Calculated properties

In2Ga4AlSb7 in Imm2, orthorhombic | HSE06 hybrid DFT | theoretical band gap: 0.70 eV
In5NP3As in Imm2, orthorhombic | r2SCAN meta-GGA | cell volume per atom: 23.8 Å3/atom
scheelite-type ScVO4 in I41/a, +2% biaxial strain in the (110) plane, other dimensions held | DD-RSH-CAM | theoretical lowest direct bandgap: 5.022 eV [expt.: unstrained ScVO4 (I41/amd): optical gap 3.49 eV (77 K, lowest band of the luminescence excitation spectrum)]
TiMo3S2Se6 in P3m1 | r2SCAN+D3(BJ) | lattice parameter a: 3.305 Å | c: 25.52 Å | density: 6.010 g/cm3 | mean nearest-neighbor separation: 2.491 Å
Ga5N2PAs2 in Cm, monoclinic | DFT (PBEsol) | lowest Γ-point phonon frequency excluding acoustic modes (imaginary reported as negative): 64.39 1/cm
Na2ZnSnSTe3 in Cm, monoclinic | PET-OMat-S (machine-learned potential) | lowest Γ-point phonon frequency excluding acoustic modes (imaginary reported as negative): 42.26 1/cm
Ti2GeC in R3m, rhombohedral | HSE12s | cell volume per atom: 13.1 Å3/atom
Y3Au2Ga in P4/mmm, tetragonal, ε_[100] = +0.75%, uniaxial | HSE12s+SOC | cell volume per atom: 23.2 Å3/atom
PtPbAsO6 in P312 | MACE-MPA-0 (machine-learned potential) | cell volume per atom: 13.9 Å3/atom
MgHgSn2P4 in I-4, tetragonal, ε_[001] = +1.6%, uniaxial | MACE-MPA-0 (machine-learned potential) | cell volume per atom: 25.6 Å3/atom
rhombohedral BaTiO3 in R3m, -1.6% uniaxial strain along [1-100] | HSE06+BSE | E_b^exc of the direct-exciton ground state: 0.417 eV | refractive index at 589 nm including excitonic effects: 2.452 [expt.: unstrained BaTiO3 (P4mm): refractive index 2.4 (average index)]
Mg2Bi2S4IBr in Cm, monoclinic | vdW-DF-cx | theoretical band gap: 2.12 eV
SrCaAg2P2 in P-3m1, trigonal | r2SCAN meta-GGA | direction-averaged hole mass m_h (harmonic mean): 0.107 m0
Cs2PbZn2S4 in C2/m, monoclinic | DFT (PBEsol) (remark: without LO-TO splitting) | top zone-centre optical mode: 314 1/cm
Fe2Co3Ge in P-3m1, -2% uniaxial strain along [0001] | HSE06 hybrid DFT | cell volume per atom: 11.6 Å3/atom
stannite-type silver zinc tin sulfide, +1% biaxial strain parallel to (110), zero out-of-plane strain | PET-OMAD-S (machine-learned potential) | lowest Γ-point phonon frequency excluding acoustic modes (imaginary reported as negative): 50.38 1/cm
Sc2RhZn in P4/mmm, tetragonal | DFT (PBEsol) | lowest Γ-point phonon frequency excluding acoustic modes (imaginary reported as negative): 120.8 1/cm
AuO2F6 in P-1, triclinic, P = 2 GPa | rVV10 | lowest Γ-point phonon frequency excluding acoustic modes (imaginary reported as negative): 111.8 1/cm
RbLi2Bi in Pmmn, orthorhombic | SevenNet-0 (machine-learned potential) | Debye temperature from elastic constants: 161.7 K
RhAl7 in P4/mmm, tetragonal | PET-OMat-S (machine-learned potential) | elastic tensor component C44: 26.43 GPa | ν_H: 0.306 | longitudinal sound velocity v_l (polycrystalline): 5.330 km s⁻¹ | polycrystalline transverse sound velocity: 2.819 km s⁻¹ | Debye temperature from elastic constants: 376.2 K
Ba3AlO4F in I4/mcm | SevenNet-0+D3(BJ) (machine-learned potential) | cell volume per atom: 17.0 Å3/atom
GeS2 in I-42d, -2.4% uniaxial strain along [110] | vdW-DF-cx | theoretical band gap: 2.54 eV [expt.: unstrained GeS2 (amorphous): optical gap 3.2 eV (298 K, approximate)]
FeIr3 in P63/mmc, hexagonal | AM05 (remark: not the ground state) | D(E) averaged from about 0.4 eV below to about 0.4 eV above E_F: 1.137 states/eV per atom | spin polarization P close to the Fermi level: 38.44 % | largest local spin magnetic moment μ_spin: 2.606 Bohr magnetons
TaVPd10 in C2/m, monoclinic | HSE06 hybrid DFT | D(E) averaged from about 0.4 eV below to about 0.4 eV above E_F: 0.345 states/eV per atom | spin polarization P close to the Fermi level: 8.92 % | largest local spin magnetic moment μ_spin: 1.965 Bohr magnetons